Calculations on HgZnSTe [R3m, no. 160] with Stillinger-Weber (force field) yield a bulk elastic modulus of 75 GPa. With EAM (force field), we obtain for Pd3Fe [Pm-3m, no. 221] (using the Ni3Fe cell parameters) a bulk elastic modulus of 501 GPa. When Pd3Fe (atomically ordered cubic (Cu3Au type), Pm-3m) is measured, the bulk modulus is 188 GPa (single crystal, high-pressure single-crystal neutron diffraction).